Computed values

orthorhombic Al$_3$AsP$_2$ (space group Pmm2); PET-OMat-S+D3(BJ) (machine-learned potential); volume: 21.0 Å³/atom
SrRuO3 (space group Imma); PBE; volume: 12.5 Å³/atom; vs experimental value: SrRuO3 (Pnma): volume 12.08 Å³/atom (diffraction)